Calculated properties

orthorhombic NiSc₂Sb in Amm2 was studied in LDA, where its calculated bandgap energy equals 0.00 eV.
monoclinic ordered VS₁.₅Se₀.₅ in Pm was studied in r2SCAN+rVV10+SOC, where its net magnetization equals 0.35 Bohr magnetons per atom.
In experiments on TlPd5As (P4/mmm), a = 4.001, c = 7.043 Å (powder XRD). Within r2SCAN, TlPd5As in P4/mmm is found to have a theoretical density of 11.66 g/cm³, a nearest-neighbor distance averaged over all atoms of 2.598 Å, a lattice parameter along the a axis of 4.032 Å, a unit-cell parameter c of 7.110 Å and an average Tl-site bond length (12 nearest neighbors) of 2.882 Å.
trigonal Pt₉Ti₂Hf in P3̄m1 was studied in MACE-MPA-0 (machine-learned potential), where its bulk modulus B equals 249 GPa.
Within HSE06, orthorhombic Mo₅Nb in Cmmm (remark: without LO-TO splitting) is found to have a top zone-centre optical mode of 282 cm^-1.
cubic Cr₂Ti in Fd3̄m (+0.5% axial strain in the [111] direction) was studied in PBEsol, where its average DOS within approximately ±0.2 eV of the Fermi level equals 0.540 states/eV per atom, its elastic strain energy equals 0.214 meV/atom and its σ_uniaxial (tensile > 0) equals 1.087 GPa.
rhombohedral PbSrNa₂Cl₆ in R3 ([112̄0], [11̄00] shear strain component = +1.12%) was studied in r2SCAN, where its elastic strain energy equals 0.085 meV/atom and its τ equals 0.085 GPa.
orthorhombic ordered Hf₀.₅Ti₁.₅N in Amm2 was studied in r2SCAN+rVV10, where its mean atomic volume equals 13.0 Å3/atom.
monoclinic Ge₃S₂BrCl in Cm was studied in PBEsol, where its theoretical density equals 3.933 g/cm³, its nearest-neighbor distance averaged over all atoms equals 2.518 Å, its lattice parameter along the a axis equals 12.56 Å, its unit-cell edge length b equals 3.828 Å, its unit-cell parameter c equals 7.068 Å and its ∠(a, c) of the conventional cell equals 99.24 °.
Within PBEsol, hexagonal Al₃CoPt₂Ti₃ in P6̄2m is found to have a bulk modulus B of 168 GPa.
orthorhombic ZnHg₂CdSTe₃ in Amm2 was studied in HISS, where its calculated bandgap energy equals 0.60 eV.
trigonal Sc₂MgGeO₆ in P3̄m1 was studied in rigid-ion Morse (force field), where its wavenumber of the lowest-lying optical phonon at the Brillouin zone centre (negative if imaginary) equals -53.32 cm^-1.
monoclinic ordered Sn₀.₅Ge₁.₅C in Cm (pressure: 4 GPa) was studied in PBEsol, where its mean atomic volume equals 15.7 Å3/atom.
Sn5Si3 in Amm2 was studied in N12, where its mean atomic volume equals 28.4 Å3/atom.
Within r2SCAN, elpasolite AlLiK₂H₆ is found to have a wavenumber of the lowest-lying optical phonon at the Brillouin zone centre (negative if imaginary) of 154.6 cm^-1, an average high-frequency dielectric constant of 3.263, a mean long-wavelength refractive index of 1.806 and an optical anisotropy Δn (n_e − n_o) of 0.000.
ScVO4 in P2/c was studied in r2SCAN, where its wavenumber of the lowest-lying optical phonon at the Brillouin zone centre (negative if imaginary) equals 58.30 cm^-1, its average high-frequency dielectric constant equals 6.021 and its mean long-wavelength refractive index equals 2.454.
Within HSE06+D3, triclinic IBr₃ in P1̄ (pressure: 3 GPa) is found to have a mean atomic volume of 30.2 Å3/atom.
Within SCAN, tetragonal Nb₂TiSi₂ in P4/mbm (remark: doubtful: it includes the strain energy of another functional's geometry) is found to have an E_form of -0.79 eV/atom.
Within r2SCAN, orthorhombic Ru₄Sr₂SiGe₃ in Amm2 is found to have an E_form of -0.60 eV/atom.
Cu2ZnSnS3Se in P1 (+2% uniaxial strain along [010]) was studied in PET-OMAD-S+D3(BJ) (machine-learned potential), where its mean atomic volume equals 19.6 Å3/atom.
hexagonal Al₂MnSi in P6₃/mmc was studied in r2SCAN, where its wavenumber of the lowest-lying optical phonon at the Brillouin zone centre (negative if imaginary) equals 162.0 cm^-1.
Within BLYP, monoclinic HgBa₂AsSb in P2₁/m (remark: doubtful: the gap is so narrow that the bands may be inverted) is found to have a reciprocal of the direction-averaged inverse hole effective mass of 0.091 m0.
Within HSEsol, orthorhombic CoW₂Ti in Imm2 is found to have a net magnetization of 0.42 Bohr magnetons per atom.
Within HSE06+D3(BJ), triclinic Al₂CdZnBr₈ in P1 (in the ZnCdAl₂Cl₈ lattice) is found to have a calculated bandgap energy of 3.81 eV.
In experiments on Mn4N (Pm-3m), the saturation moment per atom is 0.24 μB. Within LDA, ε-tetramanganese nitride is found to have a net magnetization of 2.18 Bohr magnetons per atom.
Ga3Al4N7 in R3m was studied in HSE06, where its calculated bandgap energy equals 3.96 eV.
Within r2SCAN, tetragonal Li₂CsF₃ in I4/mmm is found to have a mean atomic volume of 13.3 Å3/atom.
Within r2SCAN+D3(BJ), monoclinic ScSeF in C2/m is found to have a wavenumber of the lowest-lying optical phonon at the Brillouin zone centre (negative if imaginary) of 89.95 cm^-1.
Experiment gives InN (zincblende, F-43m) at ambient pressure a band gap of 0.61 eV (direct). cubic indium nitride in F4̄3m (pressure: 7.5 GPa) was studied in LAK, where its calculated minimum vertical band gap equals 0.243 eV.
Within LDA, wurtzite cadmium telluride in P6₃mc is found to have a wavenumber of the lowest-lying optical phonon at the Brillouin zone centre (negative if imaginary) of 27.27 cm^-1.
Within PBEsol, SrZn3Ag2 in P6/mmm is found to have an E_form of -0.22 eV/atom.
YFe2SiP in I4mm was studied in r2SCAN, where its average DOS within approximately ±0.2 eV of the Fermi level equals 0.484 states/eV per atom.